Simulation summary

At the LDA level, BaCr2O5 (No. 59) (+3% uniaxial deformation along [001]) shows a magnetic moment of 0.00 μB/atom.
According to HSE06+D3, C14H18Au2Cl4N2 (No. 12) (+1.5% (001) biaxial strain) has a volume of 11.7 Å³/atom. In experiments on unstrained C14H18Au2Cl4N2 (C2/m), the volume is 11.88 Å³/atom (298 K, diffraction).
At the r2SCAN level, Ti4CuTe8 (No. 216) shows a bulk modulus of 47 GPa.
At the SevenNet-0 (machine-learned potential) level, In2SnS (No. 1) shows a bulk modulus of 22 GPa.